First-principles data

[PET-OMAD-S (machine-learned potential)] KH2N in #18: mean atomic volume = 12.5 Å3/atom; vs experiment: KH2N (P21/m): volume 13.86 Å³/atom (diffraction)
[DFT-PBEsol] HfTiAuN in #63: mean atomic volume = 14.0 Å3/atom
[DFT (r2SCAN)] Mg2Pd3Zn in #123: mean atomic volume = 15.1 Å3/atom
[DFT (r2SCAN)] Ta10Nb in C2/m: mean atomic volume = 18.1 Å3/atom
[PET-OMat-S (machine-learned potential)] CsAgRuCl6 in #149: mean atomic volume = 33.8 Å3/atom
[DFT-PBEsol] ordered CsRbAgP0.5As0.5 in #6: mean atomic volume = 32.7 Å3/atom
[hybrid DFT (HSE06)] LaYCd6 in #123: mean atomic volume = 24.2 Å3/atom
[DFT (r2SCAN)] ordered BiSbAs0.5P1.5 in #8: mean atomic volume = 25.9 Å3/atom